Computed values

* Sc1 Sn1 Ti1 in P4/nmm, #129: r²SCAN+rVV10, from the optical spectrum Drude plasma frequency 2.24 eV
* Ir2 Nd1 Si2 in P4/nmm, #129: r2SCAN intrinsic resistivity at 300 K 40.6 micro-ohm cm
* Ga1 Ge7 Zr4 in I-4m2, #119: r2SCAN average volume per atom 18.1 Å3/atom
* Mg2 S3 Zn1 in Cc, #9: HSE06 theoretical smallest direct gap 4.14 eV
* M'-terbium orthotantalate (010): r2SCAN (remark: 4f levels left out) ionization potential (IP) 7.82 eV
* AgAlTeS in Cc: r²SCAN+rVV10 maximum directional lattice thermal conductivity at 300 K from the Boltzmann transport equation with r2SCAN 1.31 W/m-K
* Ba2SnSe2S2 in Ama2: PBEsol, with HSE06's band energies acoustic phonon contribution to electron resistivity (to the nearest 5%) 5 %, electron momentum relaxation time 11 fs, electron mobility μ_e along the most favorable axis, from full electron–phonon matrix elements 45 cm²/(V s), n-type Seebeck coefficient magnitude predicted by that model for 10¹⁸ carriers/cm³ 370 μV/K, conduction-band density-of-states mass from the HSE06 band structure 0.50 m0, percentage of hole resistivity due to acoustic phonon scattering (rounded to the nearest 5%) 5 %
* Lu2 S4 Sr1 in Pnma, #62: BSE on r²SCAN sulfur K-edge XANES linear dichroic signal 0.05 Mb, energy of the first S K-edge peak below the conduction band minimum (BSE) -4.3 eV
* Ca3 O11 Ta6 in P-3m1, #164: a fit to the RPA's screening (on r²SCAN's bands) inverse range of the dielectric screening 1.40 Å⁻¹
* cubic perovskite strontium metagermanate: r2SCAN average volume per atom 11.0 Å3/atom; vs experiment: SrGeO3 (C2/c): volume = 15.91 Å³/atom (293 K, diffraction)
* SrO3 in Aea2, temperature: 300: Boltzmann equation in the hybrid HSE06 mode-averaged relative phonon linewidth ⟨Γ/ω⟩ (HSE06 + BTE, 300 K) 11.69 %
* calcite-type chromium(III) borate: r²SCAN+U (remark: the magnetic order is undecided) largest atomic magnetic moment 2.49 μ_B, μ_0M 0.81 T, energy of the lowest non-ferromagnetic order relative to the ferromagnetic state 0.0 meV per magnetic atom
* beta′-arsenic(III) telluride: r²SCAN+rVV10 compression modulus 25 GPa; vs experiment: As2Te3 (C2/m): bulk modulus = 24 GPa (powder, high-pressure X-ray diffraction)
* Ba2 Bi1 in I4/mmm, #139: r²SCAN+rVV10 average volume per atom 44.4 Å3/atom
* Cu1 Mg14 O16 Sr1 in Pmmm, #47: r²SCAN+U density 3.91 g cm⁻³, energy above the lowest-energy combination of other phases 105 meV atom⁻¹
* Ta2Se in P4/nmm: r²SCAN+rVV10 density 12.94 g cm⁻³, energy above the lowest-energy combination of other phases -4 meV atom⁻¹, atomization energy per atom 7.00 eV atom⁻¹, total DOS at the Fermi energy 0.62 per eV per atom
* In1 Mg2 Sn3 (010) in Cmmm, #65: r2SCAN surface energy γ 0.36 J/m^2
* Al1 Hg1 Sb1 Te1 (01-18) in R3m, #160: r²SCAN+rVV10 surface energy γ 0.51 J/m^2
* Pb1 S1 Sc2 in R3m, #160: r2SCAN compression modulus 81 GPa
* Co3PdO6 in P2/m: r2SCAN total magnetic moment per atom 0.10 μ_B/atom
* zinc indium telluride in P2/m, #10: HSE06, with r²SCAN's spin-orbit correction theoretical bandgap of the photodiode absorber 0.94 eV
* O2 Sc2 Se1 in P63/mmc, #194: HSE06 theoretical bandgap 2.17 eV
* Cs3 Er1 Te3 in C2/m, #12: HSE06 (remark: 4f levels left out) theoretical smallest direct gap 2.95 eV, theoretical electronic band gap E_g with SOC included 2.75 eV
* PbSb2O6-type SrSb2O6 in P-31m: r2SCAN maximum directional lattice thermal conductivity at 300 K from the Boltzmann transport equation with r2SCAN 13.01 W/m-K
* monoclinic scandium oxide fluoride: r2SCAN enthalpy of formation -4.09 eV atom⁻¹
* Cu2 Se2 Sn1 Te2 Zn1 in P1, #1: r²SCAN+rVV10 density 5.93 g cm⁻³, energy above the lowest-energy combination of other phases 33 meV atom⁻¹, atomization energy per atom 3.32 eV atom⁻¹
* Cu2 Mg1 S1 Se3 Si1 in Cm, #8: derived from AMSET without the carriers' screening of phonons (r²SCAN's bands fitted to HSE06's, with spin-orbit coupling), and from the phonons' Boltzmann equation (r²SCAN) figure of merit zT at 600 K and optimal electron doping, with κ_l scaled from its 300 K value 0.144
* BaHo2NiO5 in Immm: r²SCAN+U phonon mean free path at 50% cumulative lattice thermal conductivity at 300 K (BTE, r2SCAN+U) 10.8 nm, four-phonon contribution to the total scattering rate of heat-carrying phonons at 300 K (BTE, r2SCAN+U) 10.0 %
* In1 Ni2 Sc2 (111) in P4/mbm, #127, spin polarization neglected: r²SCAN+rVV10 WF 3.77 eV
* As1 Cu3 Mg2 O6 in R-3c, #167: Kwant, on bands from HSE06 with spin-orbit coupling (remark: or less) forward peak current density of the tunnel junction -6 log₁₀ of A/cm²
* Cu5 Rb1 S3 in Pmma, #51: Kwant, on bands from HSE06 with spin-orbit coupling forward peak current density of the tunnel junction -0.63 log₁₀ of A/cm², area-specific tunnel resistance at V = 0 -1.7 log₁₀ of Ω cm², tunneling current density at 0.3 V reverse bias 3.6 log₁₀ of A/cm²
* Hf2ZnN in Cmcm, (011) surface: r2SCAN WF 3.77 eV